DFT results

r²SCAN gives K2PdF4 in C2/m a ΔE<sub>f</sub> of -2.39 eV atom⁻¹.
GGA-PBE gives BaSnTeO6 in P312 a ΔE<sub>f</sub> of -1.76 eV atom⁻¹.
r2SCAN+U+rVV10 predicts that MnSeO<sub>4</sub> (manganese(II) selenate) in Cmcm, No. 63 has a ΔE<sub>f</sub> of -1.29 eV atom⁻¹.
r²SCAN predicts that YCu<sub>3</sub>Co<sub>4</sub>O<sub>12</sub> in Im-3, No. 204 has a ΔE<sub>f</sub> of -1.43 eV atom⁻¹.
r²SCAN predicts that NaLiMgSi in F-43m, No. 216 has a ΔE<sub>f</sub> of -0.14 eV atom⁻¹.
r2SCAN+U gives Na<sub>2</sub>NiRhO<sub>6</sub> in R3, No. 146 a ΔE<sub>f</sub> of -1.06 eV atom⁻¹.
r²SCAN gives Ni11Be9 in C2/m a ΔE<sub>f</sub> of -0.39 eV atom⁻¹.
r2SCAN+U gives K<sub>2</sub>Ni<sub>2</sub>F<sub>9</sub> in P-3m1, No. 164 a ΔE<sub>f</sub> of -2.13 eV atom⁻¹.
HSE predicts that RbTl<sub>3</sub>InF<sub>7</sub> in P1, No. 1 has a ΔE<sub>f</sub> of -2.27 eV atom⁻¹.
r²SCAN gives TiPtBe2 in Fm-3m a ΔE<sub>f</sub> of -0.61 eV atom⁻¹.
r2SCAN+U gives BaFe2O4 in Ima2 a ΔE<sub>f</sub> of -2.17 eV atom⁻¹.
GGA-PBE gives TmYb<sub>2</sub>NbO<sub>6</sub> in P2<sub>1</sub>/c, No. 14 a ΔE<sub>f</sub> of -3.10 eV atom⁻¹.
r²SCAN gives RbLiSiF<sub>6</sub> in P312, No. 149 a ΔE<sub>f</sub> of -3.39 eV atom⁻¹.
r2SCAN+rVV10 predicts that RbTiF₄ in No. 123 has a ΔE<sub>f</sub> of -3.51 eV atom⁻¹.
r²SCAN gives GdCo3NiB4 in Pmn21 a ΔE<sub>f</sub> of -0.40 eV atom⁻¹.
r2SCAN+rVV10 gives Na2WCl6 in P21/c a ΔE<sub>f</sub> of -1.56 eV atom⁻¹.
r²SCAN predicts that LiAuSn in P6<sub>3</sub>/mmc, No. 194 has a ΔE<sub>f</sub> of -0.42 eV atom⁻¹.
r2SCAN+rVV10 gives PbBiTe2Br in Pnma a ΔE<sub>f</sub> of -0.46 eV atom⁻¹.
r2SCAN+rVV10 gives Cu2IO6 in P2 a ΔE<sub>f</sub> of -0.45 eV atom⁻¹.
r2SCAN+rVV10 gives CrI<sub>2</sub> (chromous iodide) in P-31c, No. 163 a ΔE<sub>f</sub> of -0.54 eV atom⁻¹. Experimentally, CrI2 (phase not stated) has a formation enthalpy of -156 kJ/mol (298 K).
GGA-PBEsol predicts that Tl<sub>5</sub>AsS<sub>4</sub> in Cmc2<sub>1</sub>, No. 36 has a ΔE<sub>f</sub> of -0.21 eV atom⁻¹.
r2SCAN+rVV10 gives AgAuTe in P2<sub>1</sub>/c, No. 14 a ΔE<sub>f</sub> of -0.03 eV atom⁻¹.
r2SCAN+rVV10 gives BaV<sub>3</sub>S<sub>6</sub>I<sub>2</sub> in P321, No. 150 a ΔE<sub>f</sub> of -1.26 eV atom⁻¹.
r2SCAN+rVV10 gives Ge<sub>3</sub>SiI<sub>6</sub> in P3m1, No. 156 a ΔE<sub>f</sub> of -0.24 eV atom⁻¹.
r²SCAN gives PuCo<sub>2</sub>Si<sub>2</sub> in I4/mmm, No. 139 a ΔE<sub>f</sub> of -0.63 eV atom⁻¹.
r²SCAN gives Fe<sub>2</sub>CuBe<sub>3</sub> in P6<sub>3</sub>/mmc, No. 194 a ΔE<sub>f</sub> of -0.11 eV atom⁻¹.
r²SCAN gives RbBa3O3 in I4/mmm a ΔE<sub>f</sub> of -2.26 eV atom⁻¹.
r²SCAN predicts that KErO2 in R-3m has a ΔE<sub>f</sub> of -3.08 eV atom⁻¹.
r²SCAN predicts that Ni2FeSe4 in Fd-3m has a ΔE<sub>f</sub> of -0.38 eV atom⁻¹.
r²SCAN predicts that hexagonal Li<sub>2</sub>Ca has a ΔE<sub>f</sub> of -0.02 eV atom⁻¹. In experiments on Li2Ca (P63/mmc), the formation enthalpy is -8.701 kJ/mol (solution calorimetry in liquid Sn).
r2SCAN+rVV10 predicts that MgMn<sub>2</sub>P<sub>2</sub> in P-3m1, No. 164 has a ΔE<sub>f</sub> of -0.64 eV atom⁻¹.
optB86b-vdW predicts that (H<sub>3</sub>O)I·H<sub>2</sub>O in P1, No. 1 has a ΔE<sub>f</sub> of -0.78 eV atom⁻¹.